Simulation summary

compound	symmetry	case	functional	remark	result	experiment
Bi2FeInO6	R3	-	DFT-PBE	-	formation energy from the elements -1.27 eV per atom	-
zinc selenide	P4/nmm	+3% isotropic strain within the (001) plane	PBEsol+D3(BJ)-ATM	-	strain energy Es 7.664 meV atom⁻¹; mean in-plane normal stress in the tension-positive convention 1.954 GPa	-
ZnTaO3	Pm-3m	-	DFT-PBE	-	wavenumber of the lowest-lying optical phonon at the Brillouin zone centre (negative if imaginary) -122.1 cm⁻¹	-
InGaO3	R3c	-	PET-MAD-S 1.6+D3(BJ) (machine-learned potential)	-	average volume per atom 10.9 Å³/atom	InGaO3 (P63/mmc): volume 11.42 Å³/atom (diffraction)
Be3Cd4SeTe6	Cm	-	PBE+D3	-	formation energy from the elements -0.28 eV per atom	-
MgLaLuO4	I4mm	pressurized to 9 GPa	DFT-PBEsol	-	electron band mass 0.52 m0	-
ordered GaAs0.5Sb0.5	P3m1	-	DFT-PBEsol	-	wavenumber of the lowest-lying optical phonon at the Brillouin zone centre (negative if imaginary) 40.03 cm⁻¹	-
tavorite LiHFePO5	-	ISPIN = 1	DFT-PBE	doubtful	energy relative to the ferromagnetically initialized state 662.9 meV per Fe atom	-
Fe5SbO8	C2	-	PBE+U	-	magnetic moment per atom 0.00 μB per atom	-
ordered Sn0.75Ge0.25Te	R3m	(10-10)-plane biaxial strain: +2.4%, cell clamped out of plane	DFT-PBEsol	-	average nearest-neighbor distance 2.956 Å; shortest Te–X distance (X in the first shell) 2.849 Å; longest Te bond length in the first coordination shell 3.512 Å	-
W3MoSe6Te2	P3m1	-0.75% isotropic strain within the (0001) plane	rev-vdW-DF2	-	hole effective mass (harmonic mean over directions) 1.041 m0	-
CsCl-type CoFe	-	-	MEAM (force field)	-	average volume per atom 11.7 Å³/atom	volume 11.66 Å³/atom (diffraction)
Pt2BeSi	Fm-3m	using the Pt2BeGa cell parameters	DFT-PBE	-	average DOS within approximately ±0.2 eV of the Fermi level 0.460 states/eV per atom; average Fermi velocity 7.057 10⁵ m/s	-
orthorhombic tridymite (SiO2)	C2221	+1% biaxial strain in the (001) plane	DFT-PBE	-	electron band mass 0.55 m0	SiO2 (amorphous): electron mass 0.5 m_e (film, tunnelling effective mass, thermally grown thin oxide, Fowler-Nordheim tunnelling)
MoTi2NbN4	P2/m	-	DFT-r2SCAN	-	average DOS within approximately ±0.2 eV of the Fermi level 0.434 states/eV per atom	-
HfSi2O6	C2	using the GeSi2O6 cell parameters	DFT-HSE06	-	calculated Eg (direct) 7.016 eV	-